Computed values

* Rb3Fe2F7 [I4/mmm]: PBE+U net magnetic moment μ 0.00 μ_B/atom
* Mn2SSe [C222], +2.25% shear strain between [001] and [100]: PBE net magnetic moment μ 0.00 μ_B/atom
* WFe2Al intermetallic [Fm-3m]: AM05 (remark: not the ground state) net magnetic moment μ 0.22 μ_B/atom
* yttrium nickel antimonide Y3Ni3Sb4 [I-43d]: PBE net magnetic moment μ 0.00 μ_B/atom
* EuRe2SiC [Cmcm]: PBE+U net magnetic moment μ 0.00 μ_B/atom
* hafnium niobium chromium nitride Hf3Nb2Cr3N8 [Pm]: HSE06 net magnetic moment μ 0.44 μ_B/atom
* calcium lanthanum iron oxide Ca2LaFeO6 [R-3], on the lattice of Sr2LaFeO6: PBEsol+U net magnetic moment μ 0.30 μ_B/atom
* antiperovskite Fe3NiN, at 1.5 GPa: SCAN net magnetic moment μ 1.72 μ_B/atom [lab value: Fe3NiN (Pm-3m) at ambient pressure: saturation moment per atom 1.43 μB (powder)]
* Co2NiGaN [P4/mmm]: PBEsol net magnetic moment μ 0.30 μ_B/atom
* lithium vanadium fluoride LiVF5 [C2/c], spins ferromagnetic: r²SCAN net magnetic moment μ 0.14 μ_B/atom
* Mn4Al6WO16 [I-4]: r²SCAN net magnetic moment μ 0.00 μ_B/atom
* sodium iron oxide Na4Fe3O6 [C2/m]: PBE+U net magnetic moment μ 0.00 μ_B/atom
* SrFeF4 [Cmc21]: r²SCAN net magnetic moment μ 0.00 μ_B/atom
* CuCo6Ni intermetallic [Pm]: PBE net magnetic moment μ 1.29 μ_B/atom
* CoFe intermetallic [Cmmm], -2% biaxial strain in the (001) plane: revPBE net magnetic moment μ 2.22 μ_B/atom [lab value: unstrained CoFe (CsCl type (B2), Pm-3m): saturation moment per atom 2.35 μB (atomically ordered)]
* WReS3Se [P3m1]: PBE+D3(BJ) net magnetic moment μ 0.09 μ_B/atom